Calculated properties

marcasite-type FeSe2 (Pnnm)
functional: revTPSS
calculated smallest valence-to-conduction band gap at the same k-point: 1.085 eV

wurtzite CdSe
functional: GW (G₀W₀@PBE)
calculated smallest valence-to-conduction band gap at the same k-point: 1.146 eV
lab value: band gap = 1.74 eV (α, 298 K)

ordered Mg0.375Zn0.625O (P3m1), ordering with P3m1 symmetry, 12% of pairs unlike
functional: PBEsol+D3(BJ)
calculated smallest valence-to-conduction band gap at the same k-point: 1.100 eV

BiLi2NbO6 (Amm2), +3% uniaxial strain parallel to [010]
functional: GW (G₀W₀@PBE)
calculated smallest valence-to-conduction band gap at the same k-point: 1.936 eV

Ta2O5 (Cm), +0.75% shear strain between [001] and [010]
functional: LAK
calculated smallest valence-to-conduction band gap at the same k-point: 3.885 eV
lab value: unstrained Ta2O5 (Amm2): band gap = 4.0 eV (powder, diffuse reflectance)

ilmenite-type LiTaO3 (R-3)
functional: HSE06@PBE
calculated smallest valence-to-conduction band gap at the same k-point: 6.339 eV
lab value: LiTaO3 (R3c): smallest direct gap = 4.9 eV (298 K)

BeP2SY2 (P-6m2)
functional: r2SCAN
calculated smallest valence-to-conduction band gap at the same k-point: 1.743 eV

S5SeW3 (Cm), +3% equibiaxial strain in (001), other strain components zero
functional: PBE
calculated smallest valence-to-conduction band gap at the same k-point: 0.663 eV

CdPt3Se4, 2D sheet
functional: PBE
calculated smallest valence-to-conduction band gap at the same k-point: 0.467 eV

sinoite (N2OSi2), +2% equibiaxial strain in (100), other strain components zero
functional: PBE0@PBE
calculated smallest valence-to-conduction band gap at the same k-point: 6.965 eV

fluorite CdF2
functional: GW (G₀W₀@PBE)
calculated smallest valence-to-conduction band gap at the same k-point: 6.364 eV
lab value: smallest direct gap = 8.7 eV

Mg2STe3Zn2 (Pm), ε_biax = +0.8% in the (001) plane
functional: PBEsol
calculated smallest valence-to-conduction band gap at the same k-point: 0.532 eV

Pb3Sn2ZnS6 (P4mm), at 1.5 GPa
functional: r2SCAN
calculated smallest valence-to-conduction band gap at the same k-point: 0.319 eV

BiNaS2 (R-3m), -1.5% equibiaxial strain in (0001), other strain components zero
functional: PBE
calculated smallest valence-to-conduction band gap at the same k-point: 1.674 eV
lab value: BiNaS2 (alloy, Fm-3m): band gap = 1.4 eV (nanostructure, optical absorption)

AlGaO3 (R3c)
functional: r2SCAN
calculated smallest valence-to-conduction band gap at the same k-point: 4.420 eV
lab value: AlGaO3 (alloy, R-3c): band gap = 6.45 eV (film, XPS energy-loss onset)

Ge3PbSe4 (Pm), ε_biax = +1.5% in the (001) plane
functional: LDA
calculated smallest valence-to-conduction band gap at the same k-point: 0.670 eV